Calculated properties

According to DFT-r2SCAN, Nb4Au (space group C2/m, #12) has a lowest zone-center optical phonon frequency (negative if imaginary) of 60.17 cm-1.
According to r2SCAN+rVV10+SOC, La2YTl3Se6 (space group C2/m, #12) (remark: doubtful: it includes the strain energy of another functional's geometry) has an enthalpy of formation of -1.6 eV atom⁻¹.
At the SevenNet-0 (machine-learned potential) level, pyrite-type PtSb2 (space group Pa-3) (-0.75% biaxial strain in the (001) plane) (remark: without LO-TO splitting) shows a highest optical phonon frequency at Γ of 162 cm-1. In the lab, unstrained PtSb2 (Pa-3) shows a highest zone-centre phonon of 202 cm⁻¹ (single crystal, 295 K, far-infrared reflectivity).
According to DFT-PBEsol, PdAuIn2 (space group P4/mmm, #123) has an enthalpy of formation of -0.3 eV atom⁻¹.
At the DFT-PBEsol level, SnN (space group P-62m, #189) shows a lowest zone-center optical phonon frequency (negative if imaginary) of 66.35 cm-1.
According to DFT-r2SCAN, TiNi2 (space group Fd-3m, #227) has a volume of 12 Å3/atom.
At the DFT-PBEsol level, Sc3Mn2Zn (space group P4/mmm, #123) shows a compression modulus of 84 GPa.
At the vdW-DF3-opt1 level, Ga2Al3As5 (space group Cm) shows an electron effective mass of 0.07 m_e.
At the optB88-vdW level, HfTiSe4 (space group P2/m, #10) shows a volume of 24 Å3/atom.
At the DFT-HSE06 level, La2Cu (space group Pnnm) (remark: doubtful: it relaxed to a cell whose proportions differ from the given one's by over 8%) shows a volume of 33 Å3/atom.
At the DFT-PBEsol level, Nd2Ru2GeSi (space group P4mm, #99) (4 GPa) shows a volume of 19 Å3/atom.
According to DFT-PBEsol, Rb2CrCl4 (dirubidium tetrachlorochromate) (space group I4/mmm, #139) has a lowest zone-center optical phonon frequency (negative if imaginary) of 54.23 cm-1.
According to DFT-HSE06, TaCu2Al3 (space group P4/mmm, #123) has a density of electronic states g(E) within roughly 0.2 eV on either side of the Fermi level of 0.291 states/eV per atom.
According to r2SCANh+SOC, CsRb3Pb4I12 (space group Pm, #6) (remark: doubtful: it includes the strain energy of another functional's geometry) has a ΔE_mix vs. Pnma CsPbI3 and Pnma RbPbI3 of 0.022 meV per atom.
According to DFT-HSE06, ZrVNb2N4 (space group Pmm2, #25) (remark: doubtful: it includes the strain energy of another functional's geometry) has an enthalpy of formation of -1.3 eV atom⁻¹.
According to DFT-r2SCAN, ZrNb2N (space group P4/nmm, #129) (remark: without LO-TO splitting) has a highest optical phonon frequency at Γ of 528 cm-1.